Simulation summary

TaAg3Al2 (P63/mmc)
functional: DFT (r2SCAN)
DOS within ~0.4 eV of E_F: 0.420 states/eV per atom

tetragonal Nb₂TaVGe₄Sb₄ (I4mm, #107)
functional: MGGAC
DOS within ~0.4 eV of E_F: 0.252 states/eV per atom

tetragonal Ba₂YFe₃O₈ (P4/mmm, #123)
functional: DFT (r2SCAN)
DOS within ~0.4 eV of E_F: 0.190 states/eV per atom
spin polarisation of the electronic states near the Fermi level: -57.83 %
maximum local spin moment: 4.040 μB
experiment: ordered moment 3.49 μB (for Fe, 295 K, neutron powder diffraction)

orthorhombic Zr₂CrMnCo₂ (Cmcm, #63), (100) plane strained biaxially by +3%
functional: DFT (r2SCAN)
remark: doubtful: it relaxed to a cell whose proportions differ from the given one's by over 8%
DOS within ~0.4 eV of E_F: 0.734 states/eV per atom
spin polarisation of the electronic states near the Fermi level: -2.87 %
maximum local spin moment: 3.241 μB
ΔE vs. the undeformed cell: 19.91 meV atom⁻¹
avg. in-plane stress (+ = tension): 6.752 GPa

trigonal V₃Se₄Te₂ (P3m1, #156), NSP calculation
functional: DFT (LDA)
DOS within ~0.4 eV of E_F: 0.893 states/eV per atom

Li14MnCuO9 (P3), +3% biaxial strain in the (0001) plane
functional: DFT (r2SCAN)
remark: doubtful: the cells may be in different spin or electronic states, so their differences needn't come from the stated change
DOS within ~0.4 eV of E_F: 0.197 states/eV per atom
spin polarisation of the electronic states near the Fermi level: 18.97 %
maximum local spin moment: 3.776 μB
ΔE vs. the undeformed cell: 4.224 meV atom⁻¹

monoclinic Au₂InSn (Pm, #6), ordered Pm structure with 100% unlike-atom pairs
functional: DFT (r2SCAN)
DOS within ~0.4 eV of E_F: 0.375 states/eV per atom

cubic NiBr₂ (nickel bromide) (Pa-3, #205)
functional: DFT (LDA)
remark: not the ground state; doubtful
DOS within ~0.4 eV of E_F: 0.849 states/eV per atom
G_VRH: 29.91 GPa
polycrystalline Young's modulus (Hill): 81.27 GPa
elastic modulus C11: 136.2 GPa
elastic modulus C12: 75.35 GPa
elastic modulus C44: 29.59 GPa

Y3MoO6 (R-3)
functional: DFT (r2SCAN)
remark: doubtful: a missing or small moment may come from starting with too little spin, or none
DOS within ~0.4 eV of E_F: 0.569 states/eV per atom

CuSn2Sb3 (Cm), -0.5% biaxial strain in the (001) plane
functional: vdW-DF
DOS within ~0.4 eV of E_F: 0.221 states/eV per atom

orthorhombic ScMn₂B₆ (Immm, #71), NSP calculation
functional: DFT (PBEsol)
DOS within ~0.4 eV of E_F: 0.472 states/eV per atom
energy relative to the FM-initialized state: 15.01 meV per Mn atom

trigonal Ge₃Pb₄C₅ (P3m1, #156)
functional: OFR2
DOS within ~0.4 eV of E_F: 0.312 states/eV per atom

tetragonal Hf₈Ru₃Pd (P4/mmm, #123)
functional: DFT (r2SCAN)
DOS within ~0.4 eV of E_F: 0.855 states/eV per atom
G_VRH: 73.61 GPa
polycrystalline Young's modulus (Hill): 190.2 GPa
elastic modulus C11: 282.1 GPa
elastic modulus C13: 110.8 GPa
elastic modulus C33: 207.5 GPa

monoclinic Pd₈Sn₃ (C2/m, #12), uniaxial strain ε = +1.5% along [100]
functional: hybrid DFT (HSE06)
remark: doubtful: the average over energy may be far from the value at the Fermi level itself, and can even change the other way
DOS within ~0.4 eV of E_F: 0.301 states/eV per atom

hexagonal Mn₃ZnC₂ (P6₃/mmc, #194), FM
functional: DFT (PBEsol)
DOS within ~0.4 eV of E_F: 0.582 states/eV per atom
spin polarisation of the electronic states near the Fermi level: -13.16 %
G_VRH: 101.5 GPa
polycrystalline Young's modulus (Hill): 258.5 GPa
elastic modulus C11: 323.1 GPa
elastic modulus C12: 105.9 GPa

tetragonal Zr₄Co₃NiSi₄ (I-42m, #121)
functional: DFT (r2SCAN)
DOS within ~0.4 eV of E_F: 0.821 states/eV per atom
spin polarisation of the electronic states near the Fermi level: -45.35 %
maximum local spin moment: 0.800 μB

orthorhombic TiCoSi (Pnma, #62), uniaxial strain ε = -1% along [100]
functional: LDA (VWN)
DOS within ~0.4 eV of E_F: 0.774 states/eV per atom

trigonal Zr₄SSe₆Te (P3m1, #156)
functional: r²SCAN+SOC
DOS within ~0.4 eV of E_F: 0.192 states/eV per atom

triclinic TaMo₄Se₁₀ (P1, #1), P = 1.5 GPa
functional: r²SCAN+D3(BJ)
DOS within ~0.4 eV of E_F: 0.321 states/eV per atom

monoclinic Mo₂Re₂S₇Te (Pm, #6)
functional: vdW-DF3-opt1
DOS within ~0.4 eV of E_F: 0.507 states/eV per atom

LiMgAu8Zn2Ga4 (I4/mmm), on the lattice of LiMgRh8Zn2Ga4
functional: TM
DOS within ~0.4 eV of E_F: 0.175 states/eV per atom

Fe2Pd3Pt3 (Fmmm)
functional: hybrid DFT (HSE06)
DOS within ~0.4 eV of E_F: 0.515 states/eV per atom
maximum local spin moment: 3.906 μB

Ni7GeSi6 (P4/mmm)
functional: DFT (r2SCAN)
DOS within ~0.4 eV of E_F: 0.306 states/eV per atom

Ta8CoPd3 (P4/mmm)
functional: DFT (r2SCAN)
DOS within ~0.4 eV of E_F: 0.815 states/eV per atom

tetragonal LaPdMnGe₂ (I-4m2, #119), magnetic configuration: parallel
functional: WC
DOS within ~0.4 eV of E_F: 0.555 states/eV per atom
spin polarisation of the electronic states near the Fermi level: -2.95 %
maximum local spin moment: 3.277 μB

hexagonal HfIr₆Ge₆ (P6/mmm, #191)
functional: DFT (r2SCAN)
DOS within ~0.4 eV of E_F: 0.248 states/eV per atom

hexagonal U₂Mn₃Si (P6₃/mmc, #194)
functional: DFT (LDA)
DOS within ~0.4 eV of E_F: 1.688 states/eV per atom
maximum local spin moment: 0.000 μB

HfMn2Hg3 (P4/mmm)
functional: HSE03
DOS within ~0.4 eV of E_F: 0.494 states/eV per atom
maximum local spin moment: 4.607 μB

TiCoIrPt (P4222)
functional: DFT (PBEsol)
DOS within ~0.4 eV of E_F: 1.034 states/eV per atom
spin polarisation of the electronic states near the Fermi level: -41.82 %
maximum local spin moment: 1.432 μB

tetragonal La₂MnO₄ (I4/mmm, #139)
functional: DFT (LDA)
DOS within ~0.4 eV of E_F: 0.280 states/eV per atom
spin polarisation of the electronic states near the Fermi level: -50.84 %
maximum local spin moment: 3.546 μB

tetragonal Pd₉AgBi₂ (P4/mmm, #123), P = 6 GPa
functional: r²SCAN-L
DOS within ~0.4 eV of E_F: 0.612 states/eV per atom

orthorhombic BaCaZn₂Sn₂ (Imm2, #44)
functional: optPBE-vdW
DOS within ~0.4 eV of E_F: 0.318 states/eV per atom